Calculated properties

gallium monoarsenide (F-43m, no. 216), in the GaP lattice; PET-OMat-S (machine-learned potential) (remark: without LO-TO splitting); maximum zone-center phonon frequency (no LO-TO splitting) 296 cm⁻¹ [expt.: unstrained GaAs (F-43m): highest zone-centre phonon = 267.5 cm⁻¹ (zone-centre TO phonon)]
AgHTa2O6 (R3); PBE; density ρ 7.281 g cm⁻³; average distance from each atom to its closest neighbor 1.850 angstrom; lattice parameter a 5.187 angstrom; c 16.64 angstrom; average nearest-neighbor distance at the 3-coordinate Ag site 2.428 angstrom
InGaTeSe (Ima2), +2% uniaxial strain along [100]; MACE-MPA-0 (machine-learned potential); strain energy 1.927 meV/atom; axial stress under uniaxial loading (tensile positive) 1.050 GPa
corundum-type indium sesquioxide, shear strain of +3% between the [1-100] and [0001] directions; r2SCAN+D3(BJ); average electron effective mass 0.19 m₀ [expt.: unstrained In2O3 (cubic, Ia-3): electron mass = 0.3 m_e]
Sn2PtSe6 (P-3m1); rev-vdW-DF2; atomic volume 24.9 Å³/atom
NbWSe4 (Cm, no. 8); RPBE; density of states within about 0.2 eV of the Fermi energy 0.503 states/eV per atom
chromium ditelluride, atomically thin sheet; HSE06 (remark: not the ground state); magnetic moment per atom 0.97 Bohr magnetons per atom
HfO2 (C2/m); AM05 (remark: doubtful: it includes the strain energy of another functional's geometry); E_form -3.46 eV per atom [expt.: HfO2 (monoclinic, P21/c): formation enthalpy = -1144.7 kJ/mol (298 K)]